Calculated properties

Crystal & Symmetry & System & experiment & Theory & Remark & Result \\
\hline
KLiS & P4/nmm & - & - & DFT-HSE06 & - & atomic volume 21.6 Å3/atom \\
V₃CN₂ & Ima2 & - & - & DFT-r2SCAN & - & N(E) within ~0.4 eV of EF 0.289 states/eV per atom \\
cesium potassium palladium chloride CsKPdCl₄ & Pmmm & - & - & BEEF-vdW & - & lowest Γ-point phonon frequency excluding acoustic modes (imaginary reported as negative) 50.15 cm^-1 \\
CaCo2Si2 & I4/mmm & -1.2% biaxial strain in the (001) plane & - & BEEF-vdW & - & N(E) within ~0.2 eV of EF 0.419 states/eV per atom; total energy per atom referenced to zero strain 3.530 meV/atom; direction-averaged in-plane stress σip (positive for tension) -3.031 GPa \\
CoSn2 & I4/mcm & - & - & DFT-PBEsol & - & ρλ along the c-axis 19.69 10⁻¹⁶ Ω m² \\
In-Cu compound InCu₃ & P-6m2 & - & - & mBEEF & - & atomic volume 14.4 Å3/atom \\
molybdenum vanadium boride MoVB₄ & Immm & - & - & DFT-r2SCAN & - & E_f -0.52 eV atom⁻¹ \\
Ti-Sn compound Ti₂Sn & P6₃/mmc & - & volume = 17.81 Å³/atom (diffraction) & DFT-r2SCAN & - & atomic volume 18.1 Å3/atom \\
silver scandium indium selenide Ag₃ScIn₂Se₆ & C2/m & - & - & DFT-r2SCAN & - & E_f -0.68 eV atom⁻¹ \\
strontium yttrium scandium oxide Sr₄YSc₇O₁₆ & Pm & - & - & DFT-HSE06 & - & theoretical lowest direct band-gap energy E_dir 5.167 eV \\
digallium pentatelluride & I4/m & - & - & DFT-PBEsol & - & atomic volume 30.1 Å3/atom \\
CuHgInTe₂S & P1 & - & - & DFT-PBEsol & - & E_f -0.25 eV atom⁻¹ \\
lithium thallium chloride LiTlCl₂ & Cmcm & - & - & DFT-PBEsol & - & lowest Γ-point phonon frequency excluding acoustic modes (imaginary reported as negative) -30.93 cm^-1; mean clamped-ion dielectric constant 3.793; long-wavelength refractive index n∞ averaged over polarisation directions 1.948 \\
ordered Mg₀.₅Zn₀.₅O & P4/mmm & SL with (m, n) = (3, 3) & - & DFT-r2SCAN & - & density ρ 5.303 g/cm^3; average nearest-neighbor distance ⟨dNN⟩ 2.102 Å; lattice parameter along the a axis 2.996 Å; c lattice constant 12.73 Å; mean Mg–neighbor distance (6 nearest neighbors) 2.110 Å; mean Zn–neighbor distance (6 nearest neighbors) 2.129 Å \\
double perovskite Ba2MnWO6 & Fm-3m & - & - & PBEsol+DMFT & not the ground state & largest screened d-shell local moment in the paramagnetic phase 4.809 μB; maximum short-time (τ = 0) d-shell moment 4.828 μB \\
Ag-Cu-In compound AgCuIn & I4mm & under biaxial strain of -4.5% in the (100) plane & - & WC & - & N(E) within ~0.2 eV of EF 0.256 states/eV per atom; average Fermi velocity 11.49 10⁵ m/s; total energy per atom referenced to zero strain 3.311 meV/atom; direction-averaged in-plane stress σip (positive for tension) -0.628 GPa \\